Computed values

formula, symmetry, method, remark, formation energy from the elements [eV/atom], measured
Mg2Pb4I11Br, "Pm, No. 6", rVV10, -, -1.13, -
Ba2Cu2AsSbF2, "P4mm, No. 99", vdW-DF-cx, doubtful: it includes the strain energy of another functional's geometry, -1.83, -
Co-Ir-Ni-Al compound Co2IrNi2Al5, "Amm2, No. 38", PBEsol, -, -0.69, -
Ag9NTe3, Pm-3m, AM05, doubtful: it includes the strain energy of another functional's geometry, 0.31, -
TlPbCl3 (thallium lead trichloride), "Pnma, No. 62", PBEsol, -, -1.11, -
Hf3Pt, Pm-3n, TPSS, -, -0.53, -
Sr4Ga3Si, Pmm2, optPBE-vdW, -, -0.47, -
titanium gallium fluoride (TiGaF6), "R-3, No. 148", LDA, doubtful: it includes the strain energy of another functional's geometry, -3.13, -
Cu3AsSe4, Pc, TM, doubtful: it includes the strain energy of another functional's geometry, -0.01, "Cu3AsSe4 (I-42m): formation enthalpy = -146.3 kJ/mol (powder, 298 K, EMF)"
Ag-Al-Ga compound Ag12Al5Ga, "P-62m, No. 189", PBEsol, -, -0.11, -
Cu-Ni-Au compound Cu9Ni2Au, "P4/mmm, No. 123", MACE-MPA-0 (machine-learned potential), -, 0.00, -
AgRu, R-3m, RPA@r2SCAN, doubtful: it includes the strain energy of another functional's geometry, 0.54, -